Computed values

Within DFT-r2SCAN, LaCuOSe [P4/nmm] is found to have a shear elastic modulus of 33 GPa and an elastic modulus of 88 GPa.
HoFe4Ge2 [P4_2/mnm] was studied in DFT-r2SCAN, where its shear elastic modulus equals 30 GPa and its elastic modulus equals 84 GPa.
Within r2SCAN, for the best-conducting or the mean polarisation, HfPd [Cmcm] (remark: above a zero of ε1 at 0.44 eV that is too damped to count) is found to have an energy of the first plasmon for the polarisation of highest conductivity or averaged over polarisations of 12.86 eV.
Mg2ZrN2 [P-3m1] was studied in phonons alone in r2SCAN, at 300 K, where its electron MFP at 300 K from r²SCAN equals 14.8 nm.
C14 WBe2 [P6_3/mmc] was studied in DFT-r2SCAN, where its square root of the Fermi-surface average of v_F² equals 3.54 10⁵ m/s.
Within DFT-r2SCAN, a (131) slab of Cr5Si [Cmmm] is found to have a surface energy σ of 2.23 J m⁻².
SrReN3 [P2_1/c] was studied in G0W0 from r2SCAN (with r2SCAN's spin-orbit coupling added), where its computed direct QP gap (G₀W₀+SOC) equals 2.68 eV and its computed difference between the direct and fundamental band gaps (G0W0+SOC) equals 0.04 eV.
fluorite-type CoSi2 was studied in DFT-r2SCAN, where its bulk modulus equals 198 GPa. In the lab, CoSi2 (Fm-3m) shows a bulk modulus of 158 GPa (298 K, 660 A film on Si(100), from fitted C11 and C12, Brillouin scattering).
LaAu3In4 [P4/mmm] was studied in r2SCAN+rVV10, where its principal plasma energy ratio ħω_p,mid/ħω_p,max equals 1, its flat-surface absorptance averaged over the solar spectrum equals 34 % and its quasi-static Q_LSPR (−ε1/ε2) at 300 nm equals 0.78.
scheelite-type LiSmMo2O8 [I-4] was studied in DFT-HSE06, where its D_calc equals 5.19 g/cm3.
A (301) slab of CaPd8 [I4/mmm] was studied in DFT-r2SCAN, where its work function φ equals 4.44 eV.
Within DFT-HSE06, CdBeS2 [I-42d] is found to have a computed smallest direct gap of 3.57 eV and a computed Eg (with SOC) of 3.56 eV.
Within rev-vdW-DF2, Th2Se2S [R-3m] is found to have a magnetization M of 0.00 μ_B/atom.
Within DFT-r2SCAN, Co5Ru2Si [Pbam] is found to have a D_calc of 9.24 g/cm3, an energy above the lowest-energy combination of other phases of 170 meV/atom, a cohesion energy of 5.11 eV atom⁻¹ and a density of states at the Fermi level of 0.60 per eV per atom.
Na2MgGeTe4 [I-42m] was studied in strained cells' levels (r2SCAN, without spin-orbit coupling), where its DP constant for holes equals 1.5 eV.
Within AMSET without the carriers' screening of phonons (r2SCAN's bands fitted to HSE06's, with spin-orbit coupling), MgSb2 [I4_122] is found to have a POP share of the total electron scattering rate at 600 K (pure crystal) of 83 %, an n-type power factor anisotropy at 600 K (AMSET, best-axis peak over worst-axis value at the same doping) of 2.0, a peak n-type thermoelectric power factor S²σ at 600 K along the most favorable axis, from AMSET of 56.9 μW/(cm K²), an AMSET n-type conductivity at 600 K for n = 10¹⁹ cm⁻³ of 146 S/cm and an electron mobility at n = 10¹⁹ cm⁻³ and 600 K (AMSET) of 91 cm²/Vs.
Within DD-r2SCANH with spin-orbit coupling, BaZn2O3 [Immm] is found to have a DD-r²SCANH direct–fundamental gap difference Eg,dir − Eg of 0.55 eV.
monticellite (CaMgSiO4) [Pnma] was studied in DD-RSH-CAM, where its computed energy by which the lowest direct gap exceeds the band gap with the DD-RSH-CAM functional equals 0.00 eV.
TaMoTe4 [Pmn2_1] was studied in optB86b-vdW, where its magnetization M equals 0.00 μ_B/atom.
Within r2SCAN+rVV10, a (11-20) slab of MgCdSeS [P3m1] is found to have an ionization potential of 6.12 eV.
Within anisotropic Eliashberg theory in r2SCAN, TiZn2Al [P4/mmm] is found to have an anisotropic Eliashberg Tc (r2SCAN, with any spin-orbit correction) of 0.0 K.
CaScO(BO3) [Pnma] was studied in DFT-r2SCAN, where its volume per atom equals 11.5 A^3/atom. When it is measured, the volume is 11.65 Å³/atom (296 K, diffraction).
Within DFT-r2SCAN, cubic SrVO3 [Pm-3m] is found to have an optical transmission window width above the lowest-energy plasmon of 1.36 eV, a width of the spectral range with hyperbolic behavior of 0.00 eV, a CIELAB chroma of 17, a CIELAB lightness of 45, an a* (+ red, − green) of 0.00 and a CIELAB yellow-blue coordinate b* of -17.
Within DFT-r2SCAN, Sc3ZrN4 [Cmmm] is found to have a formation energy from the elements of -2.17 eV atom⁻¹.